First-principles data

We ran DFT-r2SCAN on gallium incorporated on the platinum sublattice in A15 Mo3Pt [Pm-3n] (1-in-8 replacement) and found that its lattice constant a is 4.980 Å, its mean distance from the doped site to its 12 nearest neighbours is 2.759 Å and its change in volume per atom is -0.283 %.
When the (001) surface of titanium chromium nitride (Ti4CrN5) [I4/mmm] (10.4-Å-thick slab) is calculated with DFT-r2SCAN (remark: not the ground state), the work function is 2.72 eV.
When Al2SeSTe [Cc] is calculated with DFT-PBEsol, the onset of strong absorption (10 per μm) is 2.760 eV, the reflectance at 589 nm is 24.60 %, the refractive index at 589 nm is 2.968, the extinction coefficient at 589 nm is 0.000, the refractive index at 193 nm is 1.941 and the extinction coefficient at 193 nm is 2.133.
When intermetallic La4NiGa3 [Pmm2] is calculated with DFT-r2SCAN, the lattice constant a is 4.320 Å, the lattice constant b is 4.598 Å and the lattice constant c is 10.66 Å.
We ran AM05 on strontium incorporated on the cesium sublattice in Cs2Ge3Te5 [C2/m] (1-in-6 replacement) (remark: doubtful: it includes the strain energy of another functional's geometry) and found that its substitution energy is -0.52 eV.
When Na3ScF6 [P21/c] is calculated with r2SCAN+D3(BJ), the calculated band gap is 8.01 eV.
When a neutral Bi-on-Ge antisite in Y4GeBi2Te [P2/m] (32-atom cell) is calculated with DFT-HSE06, the density of states within about 0.4 eV of the Fermi level is 0.151 states/eV per atom.
We ran DFT (LDA) on an intermetallic WPd4(001) slab [I4/m] (9.6-Å-thick slab) and found that its density of states within about 0.2 eV of the Fermi level is 0.902 states/eV per atom.
When titanium incorporated on the gallium sublattice in gallium sulfide (GaS) [R-3m] (1-in-14 replacement) is calculated with r2SCAN+D3(BJ), the calculated widest gap near the Fermi level is 0.677 eV and the calculated gap between filled and empty levels is 0.000 eV. When GaS (3-layer polytype, R-3m) is measured, the band gap is 2.55 eV (film, room-temperature photoluminescence).
When barium silver vanadium sulfide (BaAg2VS4) [I222] is calculated with DFT-PBEsol, the density of states within about 0.4 eV of the Fermi level is 0.331 states/eV per atom, the spin polarisation near the Fermi level is 87.48 % and the largest spin moment on one atom is 0.962 μB.
When ordered In3Se1.5S2.5 [Cm] is calculated with DFT-r2SCAN, the density of states within about 0.4 eV of the Fermi level is 0.314 states/eV per atom, the shear modulus (Hill average) is 9.30 GPa, the Young's modulus (Hill average) is 26.38 GPa, the energy of mixing from In3S4 and In3Se4 in the Fd-3m structure is 5.252 meV/atom, the Poisson's ratio (Hill average) is 0.419 and the longitudinal speed of sound in a polycrystal is 3.618 km/s.
We ran HSE12s on the (110) surface of Ag9Cu [Pmmm] (6.9 Å film) (remark: doubtful: it includes the strain energy of another functional's geometry) and found that its surface energy is 0.74 J/m2.
We ran DFT-PBEsol on an intermetallic V3Mn2Al2(10-11) slab [R-3m] (10.6-Å-thick slab) and found that its surface energy is 3.22 J/m2.
When intermetallic Sc3Rh [Pnma] is calculated with DFT-PBEsol, the density of states within about 0.4 eV of the Fermi level is 1.039 states/eV per atom.
When ordered In0.6Ga0.4Sb [I-4m2] is calculated with optPBE-vdW, the calculated band gap is 0.00 eV.
When germanium incorporated on the arsenic sublattice in ordered LaIr2As0.5P1.5 [P-4m2] (1-in-4 replacement) is calculated with DFT-HSE06, the density of states within about 0.4 eV of the Fermi level is 0.304 states/eV per atom.